Formula & Symmetry & Case & Theory & Theoretical min. direct gap [eV] & measured \\
\hline
lithium zinc thiophosphate (LiZnPS$_4$) & I-4 & at 1 GPa & DFT-PBE & 2.996 & - \\
ordered WS$_{1.5}$Te$_{0.5}$ & P3m1 & -0.5% uniaxial strain along [1-100] & PBE0@PBE & 2.336 & - \\
Ga$_2$AlN$_3$ & P6$_3$mc & - & PBE0@PBE & 4.503 & Ga2AlN3 (alloy, P63mc): band gap 4.09 eV (film, photoluminescence peak) \\
Zr$_7$N$_4$O$_8$ & P-1 & - & DFT-r2SCAN & 3.305 & - \\